Calculated properties

uranium antimonide (USb) (space group P63/mmc), initially NiAs-type by GGA-PBEsol => density of states within about 0.2 eV of the Fermi energy 2.319 states/eV per atom, average band velocity magnitude at EF 0.908 10⁵ m/s, near-EF spin polarization 78.86 %, polycrystalline shear modulus in the Voigt-Reuss-Hill approximation 29.42 GPa, polycrystalline Young's modulus (Hill) 77.63 GPa, largest local magnetic moment (spin contribution) 2.273 μ_B [experimental value: USb (Fm-3m): ordered moment 2.8 μB (for U)]
V2MoSeTe5 (space group Cm) by rVV10 => density of states within about 0.2 eV of the Fermi energy 0.690 states/eV per atom, near-EF spin polarization -43.71 %, largest local magnetic moment (spin contribution) 0.661 μ_B
W-Mo compound W4Mo3 (space group I4/mmm), +2% uniaxial strain parallel to [110] by r²SCAN+rVV10 (remark: doubtful) => density of states within about 0.2 eV of the Fermi energy 0.442 states/eV per atom
sodium uranium oxide (NaUO4) (space group R-3m) by HSE12s => density of states within about 0.2 eV of the Fermi energy 0.159 states/eV per atom
Ta5Al (space group Cmmm), +0.75% uniaxial strain along [010] by GGA-PBEsol => density of states within about 0.2 eV of the Fermi energy 0.940 states/eV per atom, energy difference ΔE with respect to the unstrained lattice 0.489 meV per atom, uniaxial stress σ (positive in tension) 1.244 GPa
molybdenum chromium carbide (Mo2Cr2C3) (space group C2/m), same cell size and shape as Ti2Cr2C3 by OFR2 => density of states within about 0.2 eV of the Fermi energy 0.678 states/eV per atom
calcium scandium antimonide (CaScSb2) (space group I4/mmm) by GGA-PBEsol => density of states within about 0.2 eV of the Fermi energy 0.803 states/eV per atom
Zr-Ir-Co compound ZrIrCo4 (space group F-43m), +0.5% uniaxial strain parallel to [001] by GGA-PBEsol => density of states within about 0.2 eV of the Fermi energy 1.268 states/eV per atom, near-EF spin polarization -64.30 %, largest local magnetic moment (spin contribution) 1.450 μ_B, MAE per atom (> 0 for easy axis) 0.036 meV per atom, magnetocrystalline anisotropy energy density (positive for an easy axis) 0.458 MJ/m³, orbital magnetic moment μL of the most magnetic species 0.058 μ_B
Nb3Mo2Cu2 (space group R3m), at 1.5 GPa by GGA-PBEsol (remark: doubtful: the average over energy may be far from the value at the Fermi level itself, and can even change the other way) => density of states within about 0.2 eV of the Fermi energy 1.117 states/eV per atom
tungsten germanide (WGe2) (space group I4/mmm), under biaxial strain of +2.4% in the (110) plane by r²SCAN+SOC => density of states within about 0.2 eV of the Fermi energy 0.268 states/eV per atom, average band velocity magnitude at EF 4.438 10⁵ m/s, energy difference ΔE with respect to the unstrained lattice 23.47 meV per atom, average in-plane stress (tensile positive) 9.713 GPa
Ag2In2GaSn3 (space group C222), -1% biaxial strain in the (100) plane by PBEsol+D3(BJ) => density of states within about 0.2 eV of the Fermi energy 0.357 states/eV per atom
FeCo2In (space group P4/mmm) by LDA (VWN) => density of states within about 0.2 eV of the Fermi energy 0.573 states/eV per atom, average band velocity magnitude at EF 3.200 10⁵ m/s, near-EF spin polarization -19.22 %, largest local magnetic moment (spin contribution) 2.807 μ_B
ordered Hf1.5Zr1.5TaN (space group Fmmm) by GGA-PBEsol => density of states within about 0.2 eV of the Fermi energy 0.585 states/eV per atom, polycrystalline shear modulus in the Voigt-Reuss-Hill approximation 95.57 GPa, polycrystalline Young's modulus (Hill) 242.3 GPa, Poisson's ratio νH in the Hill approximation 0.268, longitudinal sound speed in the polycrystalline material 5.125 km s⁻¹, vt (polycrystal) 2.887 km s⁻¹
hafnium iron antimonide (HfFeSb) (space group P63mc) by DFT-LDA => density of states within about 0.2 eV of the Fermi energy 0.809 states/eV per atom, near-EF spin polarization -55.85 %, largest local magnetic moment (spin contribution) 0.843 μ_B, MAE per atom (> 0 for easy axis) -0.022 meV per atom, magnetocrystalline anisotropy energy density (positive for an easy axis) -0.203 MJ/m³, orbital magnetic moment μL of the most magnetic species 0.059 μ_B
Ba-Mg-Ag-Al compound BaMgAg2Al (space group I-4m2) by vdW-DF-cx => density of states within about 0.2 eV of the Fermi energy 0.550 states/eV per atom
Hf-Rh-Ru compound Hf5RhRu4 (space group P4/mmm), under biaxial strain of -2% in the (001) plane by mBEEF (remark: doubtful) => density of states within about 0.2 eV of the Fermi energy 0.438 states/eV per atom
Sr2Pt4Ga3Al (space group P-4m2) by LAK => density of states within about 0.2 eV of the Fermi energy 0.479 states/eV per atom
InGeP (space group Cm) by OFR2 => density of states within about 0.2 eV of the Fermi energy 0.360 states/eV per atom
ZrNbI6 (space group P-31m), on the lattice of ZrVI6 by r²SCAN+D3(BJ) (remark: doubtful: a missing or small moment may come from starting with too little spin, or none) => density of states within about 0.2 eV of the Fermi energy 1.144 states/eV per atom
Y-Pt-Pd-Zn compound Y2Pt3PdZn2 (space group P3m1) by rev-vdW-DF2 => density of states within about 0.2 eV of the Fermi energy 0.394 states/eV per atom
Au2Cu3 (space group Fdd2) by GGA-PBEsol => density of states within about 0.2 eV of the Fermi energy 0.331 states/eV per atom, energy relative to the R-3m phase -46.69 meV per atom
Mn-Mo-Cr-Ru compound Mn2Mo2Cr3Ru (space group Pmmm) by GGA-PBEsol (remark: doubtful) => density of states within about 0.2 eV of the Fermi energy 1.049 states/eV per atom, near-EF spin polarization 45.62 %, largest local magnetic moment (spin contribution) 2.822 μ_B
Pt-Cu-Al compound PtCu5Al4 (space group P3m1), under biaxial strain of -3.6% in the (0001) plane by BLYP (remark: doubtful) => density of states within about 0.2 eV of the Fermi energy 0.300 states/eV per atom
Pd-Ir-Pt compound Pd6IrPt (space group P4/mmm) by GGA-PBEsol => density of states within about 0.2 eV of the Fermi energy 1.684 states/eV per atom